Calculated properties

revPBE+D3(BJ) gives ZnO (P42/mnm) a lowest Γ-point phonon frequency excluding acoustic modes (imaginary reported as negative) of 37.16 cm^-1.
DFT (r2SCAN) gives PdPtSi2 (Pmn2_1) (biaxial ε∥ = +2%, (001) plane) a length of lattice vector a of 3.635 angstrom, a lattice parameter b of 5.691 angstrom, a cell length c of 5.900 angstrom, a mass per unit volume of 9.733 g cm⁻³, an average nearest-neighbor distance of 2.432 angstrom and a d_min(Pd–first shell) of 2.419 angstrom.
DFT (PBE) gives SrAl2TiO6 (P4/mmm) a harmonic average of the effective mass of holes over crystal directions of 0.637 mₑ.
When FePt (P4/mmm) is measured, the ordered moment is 2.8 μB (for Fe, by neutron diffraction, on a bulk sample). DFT (r2SCAN) predicts that fct iron platinum (biaxial ε∥ = -1.6%, (001) plane) has a density of states N(E) averaged over approximately EF ± 0.2 eV of 0.571 states/eV per atom, a mean Fermi velocity ⟨vF⟩ of 5.799 10⁵ m/s, a near-EF spin polarization of -48.66 %, a maximum site-projected spin moment of 3.197 Bohr magnetons, an E_strained − E_unstrained of 8.151 meV atom⁻¹ and a mean in-plane stress σ∥ (positive = tensile) of -6.074 GPa.
rev-vdW-DF2 gives ordered W0.5Mo0.5Te2 (P-6m2) a theoretical direct gap Eg,dir of 0.924 eV.
DFT (PBE) gives CrNbHfN3 (P3m1) (remark: not the ground state) a density of states N(E) averaged over approximately EF ± 0.4 eV of 0.360 states/eV per atom and a maximum site-projected spin moment of 2.436 Bohr magnetons.
DFT (PBE) predicts that Al6ScInN8 (R-3m) has a length of lattice vector a of 2.978 angstrom, a cell length c of 58.67 angstrom, a mass per unit volume of 4.794 g cm⁻³, an average nearest-neighbor distance of 2.086 angstrom, a d_min(Al–first shell) of 2.048 angstrom and a maximum first-shell bond length around aluminum of 2.082 angstrom.
GFN1-xTB (tight binding) gives GaAl2P3 (I-4m2) (-1% biaxial strain in the (100) plane) a mean atomic volume of 21.5 Å3/atom.
DFT (LDA) gives rhodplumsite (Rh3Pb2S2) (biaxial ε∥ = -2%, (0001) plane) a density of states N(E) averaged over approximately EF ± 0.2 eV of 0.459 states/eV per atom, an E_strained − E_unstrained of 10.30 meV atom⁻¹ and a mean in-plane stress σ∥ (positive = tensile) of -5.026 GPa.
DFT (PBE) gives Pb2RuSnO6 (P4/mmm) (remark: doubtful: it includes the strain energy of another functional's geometry) a ΔHf of -1.14 eV per atom.
r2SCAN+rVV10 predicts that SnMoSe4 (P-6m2) (under 6 GPa pressure) has a theoretical Eg of 0.00 eV.
PBE+D3(BJ) gives Mo2SSe3 (P3m1) (+2.4% uniaxial strain along [0001]) a theoretical Eg of 0.60 eV.
DFT (LDA) gives Ag2CoSn (P4/nmm) (+2.4% shear strain between [001] and [110]) a density of states N(E) averaged over approximately EF ± 0.2 eV of 0.472 states/eV per atom, an E_strained − E_unstrained of 1.003 meV atom⁻¹ and a shear component of the stress tensor of 0.918 GPa.
DFT (PBE) gives LiAgB2C2 (P-3m1) a ΔHf of -0.01 eV per atom.
rigid-ion Morse (force field) gives ordered Ge0.5Si0.5O2 (Cmmm) (uniaxial strain ε = +1% along [010]) an E_strained − E_unstrained of 1.290 meV atom⁻¹ and a uniaxial stress (+ tensile, − compressive) of 4.599 GPa.
DFT (PBEsol) gives HfGe3O8 (Cmmm) (biaxial ε∥ = -1.2%, (001) plane) a mean atomic volume of 10.1 Å3/atom.
MACE-MPA-0 (machine-learned potential) gives Nb2Co3Ag (R-3m) (-1.5% uniaxial strain along [1-100]) a mean atomic volume of 14.0 Å3/atom.
DFT (LDA) predicts that NaNbSeS (P-6m2) (uniaxial strain ε = -2.25% along [0001]) has an average transverse strain of 0.475 %.
PW91 gives WHfO4 (Cmmm) (in the unit cell of WTiO4) a density of states N(E) averaged over approximately EF ± 0.2 eV of 0.569 states/eV per atom.
In the lab, Mg2Si (Fm-3m) shows a band gap of 0.78 eV (0 K). DFT (PBEsol) gives cubic dimagnesium silicide (remark: doubtful: the gap is so narrow that the bands may be crossed or inverted) a theoretical Eg of 0.12 eV.
MACE-MPA-0 (machine-learned potential) predicts that SrCuP (P6_3/mmc) has a lowest Γ-point phonon frequency excluding acoustic modes (imaginary reported as negative) of 86.27 cm^-1.
DFT (PBE) gives Al3BN4 (P-43m) (under biaxial strain of +3.6% in the (001) plane, other dimensions fixed) an average ε∞ of 4.990, a static refractive index n(0) averaged over directions of 2.234 and a birefringence (ne − no) of -0.002.
DFT (PBEsol) gives Cu2ZnSnO4 (P-3m1) (biaxial ε∥ = -1%, (0001) plane) a length of lattice vector a of 3.200 angstrom, a cell length c of 11.56 angstrom, a mass per unit volume of 6.074 g cm⁻³, an average nearest-neighbor distance of 1.894 angstrom, a d_min(Zn–first shell) of 2.097 angstrom and a maximum first-shell bond length around zinc of 2.097 angstrom.
PET-OMat-S (machine-learned potential) gives CdMnS2 (R3m) (remark: not the ground state) a lowest Γ-point phonon frequency excluding acoustic modes (imaginary reported as negative) of 48.33 cm^-1.
When unstrained CuMnSb (cubic, F-43m) is measured, the ordered moment is 3.9 μB (for Mn, 4.2 K). DFT (r2SCAN) gives CuMnSb (I-4m2) (biaxial ε∥ = +2%, (100) plane) a maximum site-projected spin moment of 4.229 Bohr magnetons.
DFT (r2SCAN) gives B2 NiMn (Pm-3m) a bulk modulus of 150 GPa.
MACE-MPA-0+D3(BJ) (machine-learned potential) gives BiIn2GaO6 (R3) an arithmetic mean of the Voigt and Reuss shear moduli of 54.22 GPa, an E_VRH of 143.9 GPa, a single-crystal elastic constant C11 of 246.8 GPa, a single-crystal elastic constant C12 of 136.7 GPa, a single-crystal elastic constant C13 of 87.43 GPa and a single-crystal elastic constant C33 of 174.1 GPa.
DFT (PBEsol) gives FeCoSi4 (R-3m) a length of lattice vector a of 3.780 angstrom, a cell length c of 18.49 angstrom, a mass per unit volume of 4.945 g cm⁻³, an average nearest-neighbor distance of 2.312 angstrom, a d_min(Fe–first shell) of 2.314 angstrom and a maximum first-shell bond length around iron of 2.318 angstrom.
PET-OMAD-S (machine-learned potential) predicts that PtPdS4 (P2_1/c) (remark: doubtful: it includes the strain energy of another functional's geometry) has a ΔHf of -0.34 eV per atom.
PBE+D3(BJ) predicts that Ag6O2ClBr (P4/mmm) (remark: doubtful: it includes the strain energy of another functional's geometry) has a ΔHf of -0.10 eV per atom.
DFT (PBEsol) predicts that Ti2Si3C5 (R3m) (biaxial ε∥ = -1.2%, (0001) plane) (remark: doubtful) has a harmonic average of the effective mass of holes over crystal directions of 0.761 mₑ.
DFT (PBEsol) gives Ba2FeVO6 (Pmm2) (biaxial ε∥ = -3%, (100) plane) a mean atomic volume of 11.8 Å3/atom.